{"formula": "Al6AgLa", "sg": "#123", "xc": "DFT-PBEsol", "mean atomic volume [Å^3/atom]": 20}
{"formula": "YLaRbKTe4", "sg": "#10", "case": "biaxial ε∥ = +1.6%, (001) plane", "xc": "PET-OMat-S (machine-learned potential)", "mean atomic volume [Å^3/atom]": 40}
{"formula": "silicon carbide", "sg": "#12", "case": "-2.4% [100] uniaxial strain", "experiment": "unstrained SiC (27-layer polytype, R3m): volume 10.34 Å³/atom (diffraction)", "xc": "PBE0", "mean atomic volume [Å^3/atom]": 11}
{"formula": "Cd4SSe3", "sg": "I-42m", "xc": "DFT-PBEsol", "mean atomic volume [Å^3/atom]": 27}
{"formula": "Ni2La2Ca", "sg": "#10", "xc": "MACE-MPA-0 (machine-learned potential)", "mean atomic volume [Å^3/atom]": 27}
{"formula": "SnV4N2O", "sg": "#187", "xc": "DFT-PBEsol", "mean atomic volume [Å^3/atom]": 11}
{"formula": "RbCdP", "sg": "P4/nmm", "xc": "DFT-PBEsol", "mean atomic volume [Å^3/atom]": 27}
{"formula": "Mg2SrH6", "sg": "#162", "case": "biaxial ε∥ = -1.5%, (11-20) plane", "xc": "DFT-r2SCAN", "mean atomic volume [Å^3/atom]": 13}